Simulation summary

Ca4Ta2O9 (P-3c1); r²SCAN; volume 13.4 Å³/atom
K2TiTeO6 (R3); HSE06; volume 14.8 Å³/atom
ScHf4NbSi4 (P4/m); r²SCAN; volume 17.7 Å³/atom
tristrontium aluminate (P21/c); r2SCAN+rVV10; volume 16.4 Å³/atom
Ba7Sr8MnO16 (C2/m); r²SCAN; volume 18.6 Å³/atom
L12 Cu3Au; r²SCAN; volume 13.0 Å³/atom [observed: volume 13.08 Å³/atom (diffraction)]
Al35WN36 (Cm); r²SCAN; volume 10.5 Å³/atom
MgTa2N3 (Immm); r²SCAN; volume 10.3 Å³/atom
Li6Ag2Sn (R-3m); PBEsol; volume 16.1 Å³/atom
Y2ZrO5 (Cmcm); r²SCAN; volume 15.6 Å³/atom
weberite-type Pr3NbO7; r²SCAN; volume 14.7 Å³/atom
BaIr2Ga2 (Fddd); r²SCAN; volume 21.6 Å³/atom
Mo9O26 (P2/c); r2SCAN+U; volume 14.3 Å³/atom [observed: volume 13.86 Å³/atom (diffraction)]
PtSbSe (P213); r2SCAN+rVV10; volume 21.4 Å³/atom
CrO(PO4) (P4/n); r2SCAN+rVV10; volume 10.9 Å³/atom
Ba2Ag3In (Cm); PBEsol; volume 27.6 Å³/atom